According to PBE, NbTaHfN$_{3}$ (space group No. 44) (uniaxially strained by +2.4% along [001]) has a lattice constant a of 3.102 Å, a lattice constant b of 4.413 Å, a lattice constant c of 9.871 Å, a density of 12.15 g/cm³, a mean distance to the nearest neighbour of 2.199 Å and a shortest distance from N to its first shell of neighbours of 2.175 Å.
At the PBE+D3(BJ) level, Hf3VS8 (space group P2/m) (-1% uniaxial strain along [010]) shows a volume of 20.2 Å³/atom.
According to LDA, CdPb$_{3}$Te$_{4}$ (space group No. 74) has a formation energy of -0.32 eV/atom.
According to PBE+U, VBiZn$_{4}$O$_{8}$ (space group No. 12) has a magnetic moment of 0.03 μB/atom.
According to PET-MAD-S 1.6 (machine-learned potential), Si3Ge2Sn (space group P3m1) has a formation energy of 0.08 eV/atom.
At the CHGNet 0.3.0 (machine-learned potential) level, NiCrO$_{4}$ (nickel chromate) (space group No. 63) (uniaxially strained by +0.5% along [100]) shows a volume of 12.1 Å³/atom. In the lab, unstrained NiCrO4 (Cmcm) shows a volume of 11.51 Å³/atom (diffraction).
At the PBEsol level, ScAlO$_{3}$ (scandium aluminate) (space group No. 161) ((0001) biaxial strain, ε = +1.5%) shows a lattice constant a of 5.146 Å, a lattice constant c of 12.99 Å, a density of 4.011 g/cm³, a mean distance to the nearest neighbour of 1.930 Å, a shortest distance from Al to its first shell of neighbours of 1.893 Å and a longest distance from Al to its first shell of neighbours of 1.977 Å. In the lab, unstrained ScAlO3 (perovskite, Pnma) shows a density of 4.28 g/cm³.
According to PBE, AlB$_{2}$N$_{3}$ (space group No. 156) has a calculated band gap of 3.83 eV.
At the LDA level, Ga3Sb2As (space group I-4m2) shows a volume of 25.9 Å³/atom.
At the PET-OMat-S (machine-learned potential) level, Ni$_{2}$Pt$_{3}$Fe (space group No. 47) shows a formation energy of -0.15 eV/atom.
According to r2SCAN, Hf$_{2}$SrBaO$_{6}$ (space group No. 25) has a volume of 14.3 Å³/atom.
According to PBEsol, 4H-SiC (space group P63mc) (+1% uniaxial strain along [0001], other dimensions held) has an energy relative to the unstrained cell of 1.636 meV/atom and a uniaxial stress, positive in tension of 5.349 GPa.